Calculated properties

EuMg2Sb2 [P-3m1, #164] / DFT-PBEsol / formation energy per atom: -0.8 eV atom⁻¹
filled skutterudite CeFe4P12 [Im-3] / PBEsol, at 300 K with vibrations, on the crystal relaxed again in that / volume per atom: 14 Å³/atom
B2 CoAl [Pm-3m] / MS2 / formation energy per atom: -0.6 eV atom⁻¹ [measured: formation enthalpy = -26.4 kcal/mol (CsCl type)]
rock-salt SrO [Fm-3m] / DFT-r2SCAN / formation energy per atom: -3.0 eV atom⁻¹ [measured: formation enthalpy = -3.07 eV/atom (298 K)]
Heusler Co2FeSi / DFT-PBEsol / a: 5.552 Å [measured: a = 5.64 Å (L2_1 Heusler, powder X-ray diffraction)]
BaGd2ZnO5 [Pnma] / PBE0 / a: 12.468 Å / lattice constant b: 5.763 Å / c-axis lattice parameter: 7.169 Å [measured: a = 12.497, b = 5.776, c = 7.16 Å (diffraction, on the paper's own axes)]
ClF6Na3Sn2 [R-3c, #167] / r²SCAN+rVV10, corrected for spin-orbit coupling / calculated Eg (direct): 3.75 eV
Br5RbSn2 [I4/mcm, #140] / DFT-r2SCAN / a: 8.488 Å / c-axis lattice parameter: 15.041 Å [measured: a = 8.433, c = 14.735 Å (tetragonal, (NH4)Pb2Br5 type, 295 K, neutron powder diffraction)]
LiCuVO4 [Imma] / B3LYP / spin moment per Cu atom: 0.72 Bohr magnetons [measured: ordered moment = 0.31 μB (for Cu, by neutron diffraction, on a single crystal)]
Cu6Sn5 [C2/c, #15] / DFT-r2SCAN / a: 10.980 Å / lattice constant b: 7.285 Å / c-axis lattice parameter: 9.826 Å [measured: a = 11.022, b = 7.282, c = 9.827 Å (on the paper's own axes)]
NaNO2 [Imm2] / AM05 / polycrystalline shear modulus G: 10.9 GPa / isotropic modulus of elasticity E: 28.1 GPa / ν (polycrystalline): 0.285 / elastic stiffness constant C11: 26.1 GPa / elastic stiffness constant C12: 13.5 GPa / elastic stiffness constant C13: 10.5 GPa
cesium tetrachloromercurate (Cs2HgCl4) [Pnma, #62] / AM05 / a: 9.911 Å / lattice constant b: 7.760 Å / c-axis lattice parameter: 14.144 Å [measured: a = 9.773, b = 7.528, c = 13.373 Å (diffraction, on the paper's own axes)]